Q: What does r2SCAN+D3(BJ) give for SSeSi [P3m1]?
A: The calculated minimum vertical band gap is 1.806 eV.

Q: What does r2SCAN+SOC give for CdSe2Zn [R3m]?
A: The calculated minimum vertical band gap is 1.132 eV.
As measured, CdSe2Zn (alloy, F-43m) has a band gap of 2.1 eV (experimental value quoted from Adachi's 2009 compilation).

Q: What does HSE06@PBE give for BrCl2Rb3 [P-6m2] (-1.2% uniaxial strain parallel to [0001])?
A: The calculated minimum vertical band gap is 5.402 eV.

Q: What does GFN1-xTB (tight binding) give for C5Si4Sn [Cm] (+0.5% uniaxial strain parallel to [010])?
A: The calculated minimum vertical band gap is 2.074 eV.

Q: What does HSE06 give for AgLa3S7Si [P6_3]?
A: The calculated minimum vertical band gap is 3.097 eV.

Task: estimate the HSE06 result for CdHgTe2 [P3m1] (at 1 GPa).
Answer: calculated minimum vertical band gap 0.441 eV

Q: What does PBE give for Sn3Ge4Te7 [C2/m] (remark: doubtful: the gap is so narrow that the bands may be crossed or inverted)?
A: The calculated minimum vertical band gap is 0.140 eV.

Q: What does HSE06 give for 3R-CuInO2 (at 1.5 gigapascals)?
A: The calculated minimum vertical band gap is 2.668 eV.

Task: estimate the HSE06 result for δ-BrH4N.
Answer: calculated minimum vertical band gap 5.520 eV

Q: What does GW (G₀W₀@PBE) give for Al2N3Y [P3m1]?
A: The calculated minimum vertical band gap is 3.624 eV.

Task: estimate the HSE06+D4 result for CuGaSiO4 [Cc] (+3% biaxial strain in the (001) plane, other dimensions held).
Answer: calculated minimum vertical band gap 2.104 eV

Q: What does PBE give for Ga2In3P5 [R3m] ([11-20] axis strained by +1.5%, remaining dimensions unchanged)?
A: The calculated minimum vertical band gap is 0.594 eV.